According to DFT-r2SCAN, the calcium zirconium oxide Ca2ZrO4 (No. 55) has a bulk modulus K of 134 GPa.

At the DFT-HSE06 level, the copper nickel molybdenum oxide CuNiMoO5 (No. 15) shows a computed E_g^dir of 3.01 eV and a computed E_g (with SOC) of 2.72 eV.

At the HSE06+D3 level, the lanthanum iron sulfide La2FeS4 (No. 11) shows a computed E_g of 1.3 eV.

According to DFT-r2SCAN, SrMoN2 (Pna21) has a D_calc of 5.18 g cm⁻³, a signed distance to the hull of all other phases (positive above) of 223 meV per atom and a cohesive energy of the solid of 4.98 eV per atom.

According to DFT-r2SCAN, Ag2HfSiO5 (I4/mmm) has a ΔH_f of -2.1 eV per atom.

According to DFT-r2SCAN, W2Al4Si (C2/m) has a volume per atom of 15 Å³/atom.

According to r2SCAN+U, the magnesium nickel manganese oxide Mg4NiMn3O8 (No. 21) has a bulk modulus K of 169 GPa.

At the DFT-r2SCAN level, TiPtCu2 intermetallic (No. 6) shows a ΔH_f of -0.5 eV per atom.

According to r2SCAN+rVV10, the cobalt gold telluride CoAuTe4 (No. 10) has a ΔH_f of -0.1 eV per atom.

At the r2SCAN+U level, the magnesium nickel zirconium oxide MgNiZrO4 (No. 91) shows a ΔH_f of -2.8 eV per atom.

At the r2SCAN+rVV10 level, the potassium manganese oxide KMnO4 (No. 62) shows a volume per atom of 15 Å³/atom. Experimentally, KMnO4 (Pnma) has a volume of 16.20 Å³/atom (diffraction).

At the a photovoltaic cell's simulation (drift-diffusion, with HSE06's gap and AMSET on r2SCAN's bands) level, chalcopyrite LiInSe2 (I-42d) (light: 450, lifetime: 1, gap: HSE06, bands: semilocal) shows a power conversion efficiency under 450 nm laser illumination of 62.8 %, a PV cell open circuit voltage under laser light (λ = 450 nm) of 2.06 V, a J_sc/P_in (450 nm laser) of 348 mA/W and a PV cell fill factor under monochromatic laser light at 450 nm of 87 %.